Q: What does r²SCAN give for ordered Cs0.5Na0.5F in Pna21?
A: The V/N is 23 Å3/atom.

Task: estimate the r2SCAN+rVV10 result for AgY2CuTe4 in P3m1.
Answer: V/N 30 Å3/atom

Task: estimate the r2SCAN+rVV10 result for NbOCl2 in C2/m.
Answer: V/N 20 Å3/atom

Task: estimate the r²SCAN result for SrRhPd4As3 in Cmcm.
Answer: V/N 18 Å3/atom

Task: estimate the GGA-PBE result for K4WZnP4 in I222.
Answer: V/N 28 Å3/atom

Q: What does GGA-PBE give for tetragonal TaRu?
A: The V/N is 16 Å3/atom.
As measured, it has a volume of 15.96 Å³/atom (diffraction).

Task: estimate the r²SCAN result for VNiH3 in Cmcm.
Answer: V/N 7 Å3/atom

Q: What does r²SCAN give for Nb5Si3 in P63/mcm?
A: The V/N is 16 Å3/atom.
In the lab, Nb5Si3 (I4/mcm) shows a volume of 16.03 Å³/atom (diffraction).

Task: estimate the r²SCAN result for Ba2Ca3Bi3O12 in P-62m.
Answer: V/N 15 Å3/atom

Q: What does r2SCAN+U give for NiPt3O6 in Cmmm?
A: The V/N is 11 Å3/atom.

Q: What does r²SCAN give for Si5O8Br4 in I-4?
A: The V/N is 25 Å3/atom.

Task: estimate the r²SCAN result for TiVMn in P4mm.
Answer: V/N 15 Å3/atom

Q: What does r2SCAN+rVV10 give for Cs2K2BeP2 in R-3m?
A: The V/N is 36 Å3/atom.

Q: What does r²SCAN give for La2IrSi in Pmn21?
A: The V/N is 25 Å3/atom.

Task: estimate the r²SCAN result for Na5Mn6P6 in Cmm2.
Answer: V/N 19 Å3/atom

Q: What does GGA-PBE give for UMgRu2 in Fm-3m?
A: The V/N is 17 Å3/atom.

Q: What does r²SCAN give for Ba2CuNbO6 in I4/mmm?
A: The V/N is 14 Å3/atom.

Q: What does r²SCAN give for Li8SnSi in R-3m?
A: The V/N is 17 Å3/atom.

Task: estimate the r2SCAN+D4 result for BiCuSCl2 in Cmcm.
Answer: V/N 22 Å3/atom
Experimentally, it has a volume of 21.81 Å³/atom (diffraction).

Task: estimate the r2SCAN+U result for Li2Fe2(SO4)2F3 in P1.
Answer: V/N 12 Å3/atom

Task: estimate the rev-vdW-DF2 result for InSbS3 in Pnma.
Answer: V/N 24 Å3/atom

Task: estimate the r²SCAN result for K2FeIO6 in R3.
Answer: V/N 15 Å3/atom

Q: What does r²SCAN give for RbEuV2O7 in R3?
A: The V/N is 19 Å3/atom.

Q: What does r2SCAN+U+rVV10 give for rubidium cobalt trichloride in P63/mmc?
A: The V/N is 25 Å3/atom.